DFT results

| crystal | symmetry | system | theory | remark | result | measured |
|---|---|---|---|---|---|---|
| (11$\bar{2}$0) hexagonal SnGaAg$_2$ surface | P$\bar{6}$m2, #187 | 8.1 Å thick | PBE | - | work function Φ 4.13 eV | - |
| monoclinic Zr$_2$Hf$_4$C$_3$N$_3$ | Cm, #8 | neutral V$_{\mathrm{Hf}}$ center (next to 3 C and 3 N), 24-atom supercell, referenced to the pure elements | PBE | - | formation energy 5.42 eV | - |
| tetragonal Pb$_3$SnO$_4$ | I4mm, #107 | free-standing 2D crystal, thickness of 2 layers | r2SCAN+rVV10 | - | cleaving energy 0.48 J/m2 | - |
| rhombohedral Ga$_4$InSb$_5$ | R3m, #160 | - | PBE | - | mean atomic volume 31.3 Å^3/atom | - |
| orthorhombic NiCo$_3$B$_2$ | Fmm2, #42 | - | SevenNet-0 (machine-learned potential) | - | mean atomic volume 8.7 Å^3/atom | - |
| trigonal MoSTe | P$\bar{3}$m1, #164 | Sb$_{\mathrm{Te}}$ center, substitution level 1/8 | PBE+D3(BJ) | - | lattice parameter along the a axis 3.321 Å; unit-cell parameter c 12.83 Å; ⟨d⟩ from the doped site to its 3 NNs 2.771 Å; volumetric strain based on volume per atom -0.667 % | - |
| (001) tetragonal ZnMgO$_2$ surface | I4$_1$/amd, #141 | 8.5 Å thick | LDA | doubtful: it includes the strain energy of another functional's geometry | surface formation energy 1.24 J/m2 | - |
| AlTiO3 | R3c, rhombohedral | - | PBE | - | mean atomic volume 9.7 Å^3/atom | - |
| chalcopyrite-type CuPN$_2$ | - | - | r2SCAN | - | mean atomic volume 9.5 Å^3/atom | - |
| trigonal SnSi$_2$Ge$_3$ | P3m1, #156 | neutral Sn$_{\mathrm{Ge}}$ center (next to 1 Si and 3 Sn), 24-atom supercell | PBE | - | DOS near E$_F$ (about ±0.4 eV) 0.110 states/eV per atom | - |
| orthorhombic TaScB$_4$ | Pmmm, #47 | neutral Sc$_{\mathrm{Ta}}$ center, 24-atom supercell | PBEsol | - | DOS near E$_F$ (about ±0.4 eV) 0.149 states/eV per atom | - |
| W3Ni | Pm-3m | (111) surface, 6.7 Å film | PBEsol | - | DOS near E$_F$ (about ±0.2 eV) 1.206 states/eV per atom | - |
| GaAl5P3As3 | P3m1 | neutral P interstitial, 48-atom cell, from the pure elements | SevenNet-0+D3(BJ) (machine-learned potential) | - | formation energy 2.18 eV | - |
| orthorhombic PdSeS | P2$_1$2$_1$2$_1$, #19 | - | PBEsol | - | lattice parameter along the a axis 5.594 Å; unit-cell parameter b 5.702 Å; unit-cell parameter c 7.550 Å | - |
| orthorhombic ZrGeHf$_4$O$_{12}$ | I222, #23 | - | revTPSS | doubtful | hole effective mass (harmonic mean over directions) 2.763 m0 | - |
| zinc blende indium phosphide | - | neutral V$_{\mathrm{P}}$ center, 32-site supercell, μ_In at the In-rich limit | PBEsol | - | formation energy 2.27 eV | - |
| monoclinic CdZnK$_2$O$_3$ | P2$_1$, #4 | - | MACE-MPA-0 (machine-learned potential) | - | formation energy from the elements -1.36 eV per atom | - |
| rhombohedral GaCuSTe | R3m, #160 | - | PBEsol | - | mean atomic volume 22.4 Å^3/atom | - |
| monoclinic SnTiS$_2$Se$_2$ | Cm, #8 | free-standing 2D crystal, 1 monolayer | LDA | doubtful: it includes the strain energy of another functional's geometry | cleaving energy 0.19 J/m2 | - |
| SnSi4C5 | P3m1 | neutral Si vacancy (site 1 of 4), 30-atom cell, from the pure elements | MACE-MPA-0 (machine-learned potential) | - | formation energy 5.42 eV | - |
| 2H-molybdenum ditelluride | P6$_3$/mmc, #194 | - | LDA | - | calculated direct band gap 1.021 eV | smallest direct gap 1.03 eV (room-temperature photoluminescence) |
| trigonal Ga$_4$CaBaP$_4$ | P$\bar{3}$m1, #164 | - | PBE | - | DOS near E$_F$ (about ±0.4 eV) 0.058 states/eV per atom | - |
| (110) tetragonal VTiCN surface | P4/mmm, #123 | 8.3 Å thick | PBEsol | - | DOS near E$_F$ (about ±0.2 eV) 0.567 states/eV per atom | - |
| monoclinic Na$_5$Cl$_4$Br | C2/m, #12 | K$_{\mathrm{Na}}$ center (site 3 of 3), substitution level 1/15 | LDA | doubtful: it includes the strain energy of another functional's geometry | substitutional energy -0.10 eV | - |